DFT results

| crystal | space group | case | functional | result | experiment |
|---|---|---|---|---|---|
| Sr3CaO4 | Pm-3m | -0.5% uniaxial strain along [001] | RS-DDH | computed lowest direct bandgap 5.600 eV | - |
| Mg3BN3 | P63/mmc | +1.6% biaxial strain in the (10-10) plane | HSEsol | computed lowest direct bandgap 2.449 eV | - |
| tetragonal ordered Hf0.5Ti0.5SiO4 | I-4m2, no. 119 | - | HSE06 | computed lowest direct bandgap 4.466 eV | - |
| tetragonal AlZn2LiSe4 | I-42m, no. 121 | - | HISS | computed lowest direct bandgap 3.576 eV; hole eff. mass (directional harmonic avg.) 0.540 m_e; VRH shear modulus G 26.38 GPa; Hill Young's modulus E_H 68.27 GPa; C11 77.34 GPa; C12 41.35 GPa | - |
| rhombohedral LiNaRbSb | R3m, no. 160 | - | r2SCAN | computed lowest direct bandgap 0.539 eV | - |
| hexagonal YTeH | P-6m2, no. 187 | -3.6% strain along the [0001] axis, no transverse cell relaxation | DD-RSH-CAM | computed lowest direct bandgap 2.053 eV | - |
| trigonal Sn2TiS3Se3 | P3m1, no. 156 | at the lattice parameters of ZrSn2S3Se3 | B1WC | computed lowest direct bandgap 1.221 eV | - |
| rhombohedral KFrF2 | R-3m, no. 166 | - | CAM-B3LYP | computed lowest direct bandgap 10.18 eV | - |
| monoclinic ordered Zn0.5Cd0.25Hg0.25S0.75Se0.25 | Pm, no. 6 | biaxially strained by -2.4% in the (001) plane | GW (G₀W₀@HSE06) | computed lowest direct bandgap 1.833 eV | - |
| marcasite FeTe2 | Pnnm, no. 58 | pressure: 4.5 GPa | HSE06 | computed lowest direct bandgap 1.405 eV | - |
| cubic TiCaF6 | Fm-3m, no. 225 | - | DD-r²SCANH | computed lowest direct bandgap 11.24 eV | - |
| TlBiTe2 | R3m | - | evGW0@r²SCAN | computed lowest direct bandgap 1.037 eV | - |
| rhombohedral Mg3RbCs2H9 | R-3m, no. 166 | under uniaxial strain of -1% in the [11-20] direction | HSE06 | computed lowest direct bandgap 4.472 eV; strain energy E_s 0.235 meV atom⁻¹; longitudinal stress in uniaxial tension (+) or compression (−) -0.468 GPa | - |
| tetragonal ZrCdAg2S4 | I-42m, no. 121 | - | LDA | computed lowest direct bandgap 1.355 eV | - |
| tetragonal NbSbP2O10 | P4mm, no. 99 | biaxially strained by -1.6% in the (001) plane | r2SCAN | computed lowest direct bandgap 2.700 eV | - |
| Zn4HgTe5 | R3m | on the lattice of Cd4HgTe5 | HSE06 | computed lowest direct bandgap 0.722 eV | - |
| orthorhombic ordered MgS0.6Se0.2Te0.2 | Imm2, no. 44 | pressure: 2 GPa | LDA | computed lowest direct bandgap 2.156 eV | - |
| orthorhombic AgNa2Cl3 | Immm, no. 71 | biaxially strained by +2% in the (001) plane | HSE06 | computed lowest direct bandgap 4.430 eV; strain energy E_s 2.600 meV atom⁻¹; average in-plane stress (σ_xx + σ_yy)/2 (tensile > 0) 0.917 GPa | - |
| triclinic PbCuAsO4 | P-1, no. 2 | biaxially strained by -1.5% in the (001) plane | DD-r²SCANH | computed lowest direct bandgap 4.240 eV | - |
| tetragonal NbRb2SeCl5 | I4mm, no. 107 | pressure: 2 GPa | r²SCAN+D3(BJ) | computed lowest direct bandgap 1.647 eV | - |
| AgGa3P2Se2 | P-4m2 | - | r²SCAN+D3(BJ) | computed lowest direct bandgap 1.006 eV | - |
| NbOsBi | F-43m | on the lattice of NbOsSb | LDA | computed lowest direct bandgap 1.527 eV | - |
| Zr2N2Se | P63/mmc | -0.5% biaxial strain in the (0001) plane | AM05 | computed lowest direct bandgap 1.508 eV | - |
| ilmenite CdSnO3 | R-3 | +2.4% biaxial strain in the (10-10) plane, other dimensions held | HSE06 | computed lowest direct bandgap 2.569 eV | unstrained CdSnO3 (ilmenite, R-3): band gap = 3.07 eV |
| tetragonal V2LuYSe8 | I-4, no. 82 | - | BLYP | computed lowest direct bandgap 0.186 eV | - |
| tetragonal AlAg2BSe4 | I-4, no. 82 | - | PBEsol+D3(BJ) | computed lowest direct bandgap 1.284 eV | - |
| RbK4AuP2 | R-3m | - | HSE06 | computed lowest direct bandgap 1.948 eV | - |
| trigonal AlYN2 | P3m1, no. 156 | - | HSE06@PBE | computed lowest direct bandgap 3.591 eV | - |
| rhombohedral ordered Mg0.5Zn0.5S0.5Se0.5 | R3m, no. 160 | biaxially strained by +1.5% in the (10-10) plane | r2SCAN | computed lowest direct bandgap 2.057 eV | - |
| wurtzite GaP | - | - | r2SCAN | computed lowest direct bandgap 1.740 eV | GaP (P63mc): band gap = 2.19 eV (nanostructure, film, 10 K, photoluminescence excitation) |
| hexagonal ZnS | P6_3mc, no. 186 | pressure: 2.5 GPa | PBEsol+D3(BJ) | computed lowest direct bandgap 2.141 eV | ZnS (sphalerite, F-43m) at ambient pressure: band gap = 3.6 eV (at Γ) |
| RbHI2 | C2/c | - | HSE06 | computed lowest direct bandgap 5.058 eV | - |